Calculated properties

formula & symmetry & case & expt. & functional & remark & result \\
\hline
Ag3P11 & Cm & Sn substituting for P (site 5 of 7), 1 in 22 & - & HSE06 & - & calculated widest gap near the Fermi level 0.870 eV; calculated gap between filled and empty levels 0.000 eV \\
B₆PAs₃Sb₂ & P3m1 & neutral Vac_P defect, periodic cell with 48 atoms & - & DD-r²SCANH & doubtful: the cell, or its vacuum, may be too small for this result & calculated widest gap near the Fermi level 0.847 eV; calculated gap between filled and empty levels 0.847 eV; largest spin moment on one atom 0.417 μB \\
W2SSe3 & P3m1 & Mo substituting for W (site 4 of 4), 1 in 12 & - & HSE06 & - & calculated widest gap near the Fermi level 1.288 eV; calculated gap between filled and empty levels 1.288 eV \\
silver copper sulfide & Cmcm & Mg_Cu defect, 12.5% Mg doping & undoped AgCuS (room-temperature orthorhombic (beta), Cmc21): band gap 0.9 eV (optical diffuse reflectance) & HSE06 & - & calculated widest gap near the Fermi level 0.872 eV; calculated gap between filled and empty levels 0.000 eV \\
In4S3Se3 & C2 & P substituting for Se (site 2 of 2), 1 in 9 & - & HSE06 & - & calculated widest gap near the Fermi level 0.371 eV; calculated gap between filled and empty levels 0.000 eV \\
RbKAuP & Amm2 & neutral K_Au defect, periodic cell with 32 atoms & - & GW (G₀W₀@PBEsol) & - & calculated widest gap near the Fermi level 1.190 eV; calculated gap between filled and empty levels 1.190 eV \\
rhombohedral KNbO3 & R3m & S substituting for O, 1 in 21 & - & r²SCAN & - & calculated widest gap near the Fermi level 2.154 eV; calculated gap between filled and empty levels 2.154 eV \\
BaH₄O₂Br₂ & C2/c & neutral Vac_H defect (site 1 of 2), periodic cell with 36 atoms & - & HSE06 & - & calculated widest gap near the Fermi level 3.200 eV; calculated gap between filled and empty levels 2.472 eV; net spin moment of the cell 1 μB; largest spin moment on one atom 0.285 μB \\
La₃LuO₆ & R3̄ & neutral Luᵢ defect, periodic cell with 40 atoms & - & AM05 & - & calculated widest gap near the Fermi level 3.025 eV; calculated gap between filled and empty levels 0.000 eV \\
LiCrS2 & C2/m & - & LiCrS2 (P-3m1): ordered moment 2.26 μB (for Cr, powder neutron diffraction) & DD-r²SCANH & - & calculated widest gap near the Fermi level 2.151 eV; calculated gap between filled and empty levels 2.151 eV; largest spin moment on one atom 2.795 μB \\
selenium monosulfide & P1 & - & - & evGW@r²SCAN & - & calculated widest gap near the Fermi level 2.187 eV; calculated gap between filled and empty levels 2.187 eV \\
Pt₃Se₄Te₂ & - & vanadium dopant on a Pt site (next to 3 Se and 3 Te) in a sheet, 1 in every 9 substituted & - & HSE06 & doubtful & calculated widest gap near the Fermi level 0.794 eV; calculated gap between filled and empty levels 0.335 eV \\
La₃InO₆ & Cmc2₁ & - & - & HSE06 & - & calculated widest gap near the Fermi level 4.358 eV; calculated gap between filled and empty levels 4.358 eV \\
Cd₂ZnS₃ & Pmn2₁ & neutral Sᵢ defect, periodic cell with 24 atoms & - & DD-r²SCANH & - & calculated widest gap near the Fermi level 2.354 eV; calculated gap between filled and empty levels 2.354 eV \\
Ag₂SnTe₃ & Cc & Sb_Te defect (site 3 of 3), 16.7% Sb doping & undoped Ag2SnTe3 (phase not stated): band gap 0.08 eV (thermal gap, transport) & LDA & - & calculated widest gap near the Fermi level 0.229 eV; calculated gap between filled and empty levels 0.000 eV \\
LaCuOTe & P4/nmm & neutral Te vacancy, 32-atom cell & undoped LaCuOTe (P4/nmm): band gap 2.4 eV (indirect) & evGW@r²SCAN & - & calculated widest gap near the Fermi level 2.358 eV; calculated gap between filled and empty levels 2.358 eV \\